We ran PBEsol on GeSnSSe (space group R3m) and found that its mass density is 5.504 g/cm³, its average nearest-neighbor distance is 2.727 Å, its lattice parameter along the a axis is 3.982 Å, its c-axis length is 19.93 Å and its mean distance d_avg of the 6 nearest atoms from the Ge site is 2.773 Å.

When L12 trinickel silicide (under uniaxial strain of -0.8% in the [111] direction) is calculated with PET-MAD-S 1.6 (machine-learned potential) (remark: without LO-TO splitting), the highest-frequency Γ mode without LO–TO splitting is 332 1/cm.

We ran LDA on ScAu2In (space group Fm-3m, #225) and found that its atomic volume is 18.0 A^3/atom. As measured, it has a volume of 18.73 Å³/atom (diffraction).

When cubic boron arsenide (space group F-43m, #216) (under 3 GPa) is calculated with PBEsol (remark: without LO-TO splitting), the highest-frequency Γ mode without LO–TO splitting is 707 1/cm. Measurements on BAs (zinc blende, F-43m) at ambient pressure find a highest zone-centre phonon of 698 cm⁻¹ (single crystal, 294 K, Raman spectroscopy).

When B2AsSb (space group R3m, #160) (under 2 GPa) is calculated with HSE06@PBE, the calculated E_gap is 1.22 eV.

We ran PBEsol on Cu4IBr3 (space group P-43m, #215) and found that its formation energy per atom is -0.32 eV/atom.

When In2AlP2As (space group I-4m2) is calculated with LDA (remark: without LO-TO splitting), the highest-frequency Γ mode without LO–TO splitting is 404 1/cm.

We ran MS2 on B2NP (space group P-4m2, #115) (biaxially strained by -1% in the (001) plane) and found that its directionally averaged hole effective mass (harmonic mean) is 0.346 m_0.

We ran PBEsol0 on ScAl2N3 (space group P3m1, #156) (with the lattice vectors of GaAl2N3) and found that its calculated direct gap E_g,dir is 5.025 eV.

When delta-AuSn (under 4 GPa) is calculated with PBEsol, the lattice parameter along the a axis is 4.273 Å, the c-axis length is 5.477 Å, the mass density is 12.11 g/cm³, the average nearest-neighbor distance is 2.780 Å, the distance from tin to the closest atom in its first coordination shell is 2.821 Å and the maximum distance from Sn to its first-shell neighbors is 2.821 Å. As measured, AuSn (NiAs type, P63/mmc) at ambient pressure has a = 4.314, c = 5.512 Å and a density of 11.6 g/cm³.

When W3Mo (space group P4/mmm) is calculated with r2SCAN, the N(E) within ~0.2 eV of E_F is 0.465 states/eV per atom.

When fluorite-type cobalt disilicide (space group Fm-3m, #225) (under 4 GPa) is calculated with r2SCAN, the calculated E_gap is 0.00 eV.